formula  symmetry  functional  volume [Å³/atom]  expt.
ZrAu3  I4/mmm  MACE-MPA-0 (machine-learned potential)  18.7  -
AgInS2  Pmn21  PBEsol  24.1  AgInS2 (R-3m): volume = 19.76 Å³/atom (diffraction)
B2Lu2O4SSe  Cm  optB88-vdW  18.0  -
OTeZr  P4/nmm  HSE06  20.8  -